Computed values

MACE-MPA-0 (machine-learned potential) gives 2H-cuprous aluminate a volume per atom of 10.3 Å³/atom. In experiments on it, the volume is 9.99 Å³/atom (diffraction).

PET-MAD-S 1.6+D3(BJ) (machine-learned potential) gives In₄S₂SeTe (P3m1) ((0001) biaxial strain, ε = +1%) a volume per atom of 29.6 Å³/atom.